compound & space group & system & measured & functional & remark & result \\
\hline
I6 Mg1 Rb1 Sb1 & P312 & P = 6 GPa & - & HSE06 & without LO-TO splitting & ω$_{max}$(Γ) 265 1/cm \\
B4 V1 Zr1 & Immm & - & - & optB88-vdW & doubtful: it includes the strain energy of another functional's geometry & E$_f$ -0.8 eV/atom \\
Al1 Re2 & I4/mmm & - & a = 2.98, c = 9.58 Å (powder) & r²SCAN & - & crystallographic density D$_x$ 15.58 g cm⁻³; mean nearest-neighbour (NN) spacing 2.630 Å; unit-cell edge length a 2.983 Å; c 9.569 Å; mean Re-site bond distance (CN = 13) 2.784 Å \\
Cu1 Ga6 Ti3 Zn2 & C2/m & - & - & PET-OMat-S (machine-learned potential) & - & bulk modulus B 101 GPa \\
Si1 Sn2 Ti3 Zr3 & P$\bar{6}$2m & - & - & PBEsol+DMFT & - & calculated bandgap energy 0.0 eV \\
Co2 P2 Zr1 & P$\bar{3}$m1 & P = 3 GPa & - & PBEsol & - & cell volume per atom 13 A^3/atom \\
CsNO3 & Pmmn & -1% biaxial strain in the (100) plane & unstrained CsNO3 (P31): volume = 17.70 Å³/atom (diffraction) & PET-MAD-S 1.6 (machine-learned potential) & - & cell volume per atom 17 A^3/atom \\
Sn3Ge4C & P3m1 & at 1.5 GPa & - & rev-vdW-DF2 & - & D(E) averaged from about 0.2 eV below to about 0.2 eV above E$_F$ 0.100 states/eV per atom \\